We ran HSE on monoclinic SrCa$_2$TeSe$_2$ (Cm, #8) and found that its volumetric mass density is 4.206 g/cm^3, its ⟨d$_{NN}$⟩ is 3.052 Å, its a is 22.77 Å, its cell parameter along the b axis is 4.382 Å, its c is 7.611 Å and its lattice angle β of the conventional cell is 109.5 deg. When hexagonal LaNi$_3$Cu$_2$ intermetallic (P6/mmm, #191) (+2.4% biaxial strain in (0001), no Poisson relaxation) is calculated with HSE, the density of states within about 0.2 eV of the Fermi energy is 0.320 states/eV per atom, the strain energy E$_s$ is 13.98 meV/atom and the mean biaxial stress (tension positive) is 5.998 GPa. We ran r²SCAN on hexagonal MoAu$_3$ intermetallic (P6$_3$/mmc, #194) and found that its volumetric mass density is 16.70 g/cm^3, its ⟨d$_{NN}$⟩ is 2.812 Å, its a is 5.897 Å, its c is 4.537 Å and its average distance from the Au site to its 12 nearest neighbors is 2.897 Å. When NaAsCO (R-3) is calculated with SevenNet-0 (machine-learned potential), the lowest zone-centre optic mode frequency (negative when imaginary) is 28.75 cm-1. When tetragonal CaMg$_3$Sc$_2$Ag$_6$ intermetallic (I4mm, #107) is calculated with PET-OMAD-S (machine-learned potential), the modulus of rigidity (Hill average) is 21.59 GPa, the aggregate Young's modulus Y (VRH) is 58.08 GPa, the highest Γ-point phonon frequency of the simulation cell is 234.2 cm-1, the Ca$_2$ScAg$_3$–Mg$_2$ScAg$_3$ mixing energy (P4/mmm endmembers as reference) is 8.659 meV/atom, the Poisson's ratio from the Hill-averaged bulk and shear moduli is 0.345 and the longitudinal sound velocity v$_l$ (polycrystalline) is 3.881 km/s. We ran r²SCAN+D3(BJ)-ATM on wurtzite MgSe (P6$_3$mc, #186) (under biaxial strain of +2% in the (0001) plane) and found that its strain energy E$_s$ is 5.281 meV/atom and its mean biaxial stress (tension positive) is 1.597 GPa. When BSbO4 (F-43m) is calculated with r²SCAN, the lowest zone-centre optic mode frequency (negative when imaginary) is -192.2 cm-1, the mean high-frequency relative permittivity is 2.529, the long-wavelength refractive index n$_∞$ averaged over polarisation directions is 1.590 and the optical birefringence (extraordinary minus ordinary) is 0.000. We ran TPSS on tetragonal Zr$_3$MoAu$_2$ intermetallic (P4/mmm, #123) (remark: doubtful: it includes the strain energy of another functional's geometry) and found that its E$_f$ is -0.4 eV/atom. We ran HSE on AlGaTe3 (Cc) and found that its calculated energy gap is 1.1 eV. We ran HSE on tetragonal FeCuZn$_6$ intermetallic (P4/mmm, #123) (remark: not the ground state) and found that its E$_f$ is 0.0 eV/atom. We ran r²SCAN on MgHg3Ir2Cu6 (R3m) and found that its calculated energy gap is 0.0 eV. When cubic Co$_4$Ti$_3$Mn intermetallic (Im$\bar{3}$m, #229) is calculated with GGA-PBEsol, the lowest zone-centre optic mode frequency (negative when imaginary) is 137.2 cm-1. When cubic NbTa$_2$ intermetallic (Fd$\bar{3}$m, #227) is calculated with LDA, the volume per atom is 18 Å^3/atom. When CuPt2Zn (I-4m2) is calculated with r²SCAN, the phonon-limited basal-plane resistivity at room temperature is 14.33 μΩ cm, the 300 K lattice-scattering resistivity along c is 12.66 μΩ cm, the electron-phonon coupling strength λ is 0.324 and the electron mean free path at room temperature is 8.065 nm. When Si5C3 (Amm2) (at 4 GPa) is calculated with GFN1-xTB (tight binding), the density of states within about 0.2 eV of the Fermi energy is 0.222 states/eV per atom. We ran r²SCAN on GeZr2TiO8 (Cmm2) and found that its E$_f$ is -3.1 eV/atom. We ran PBE0 on Zn2SnO4 (Cmmm) and found that its calculated energy gap is 3.2 eV. When tetragonal zirconium vanadium tin germanide Zr$_4$V$_4$Sn$_3$Ge (I4mm, #107) is calculated with optPBE-vdW, the calculated energy gap is 0.0 eV. When orthorhombic barium strontium cadmium sulfide Ba$_2$SrCdS$_4$ (Cmmm, #65) is calculated with LDA, the E$_f$ is -1.9 eV/atom. When tetragonal SiSe$_2$ (I$\bar{4}$2d, #122) (under 1.5 GPa pressure) is calculated with HSE, the volume per atom is 25 Å^3/atom. Experimentally, SiSe2 (Ibam) at ambient pressure has a volume of 28.25 Å³/atom (diffraction). We ran r²SCAN on triclinic LaLu$_3$S$_4$TeSe (P1, #1) and found that its E$_f$ is -2.2 eV/atom. We ran r²SCAN on rhombohedral lanthanum titanium oxide La$_4$Ti$_3$O$_{12}$ (R$\bar{3}$, #148) (+2.25% biaxial strain in (0001), no Poisson relaxation) and found that its ⟨d$_{NN}$⟩ is 2.040 Å, its minimum distance from La to its nearest neighbors is 2.446 Å and its longest center-to-vertex distance in the La coordination polyhedron is 2.842 Å. When Ba6Se3TeS2 (C2/m) (-3% biaxial strain in the (001) plane, other dimensions held) is calculated with r²SCAN, the static dielectric constant κ is 12. We ran LDA on tetragonal Cu$_2$HgSiS$_4$ (I$\bar{4}$2m, #121) and found that its Debye temperature (elastic) is 307.2 K.